{"formula": "rock salt cadmium oxide", "case": "(001) biaxial strain, ε = -1.6%", "xc": "PET-OMAD-S (machine-learned potential)", "strain-induced change in total energy [meV/atom]": 4.481, "mean in-plane stress σ∥ (positive = tensile) [GPa]": -3.646}
{"formula": "TaW3Mo4", "sg": "#47", "case": "(100) biaxial strain, ε = +0.75%", "xc": "HSE06", "computed bandgap energy [eV]": 0.00}
{"formula": "double perovskite barium magnesium tungstate", "xc": "PET-OMAD-S+D3(BJ) (machine-learned potential)", "volume per atom [Å^3/atom]": 12.9, "experiment": "volume = 13.32 Å³/atom (diffraction)"}
{"formula": "InGa3As2Sb2", "sg": "Amm2", "case": "at 8 GPa", "xc": "r2SCAN", "d_max from Ga to its first coordination shell [Å]": 2.551, "volume change [%]": -10.38}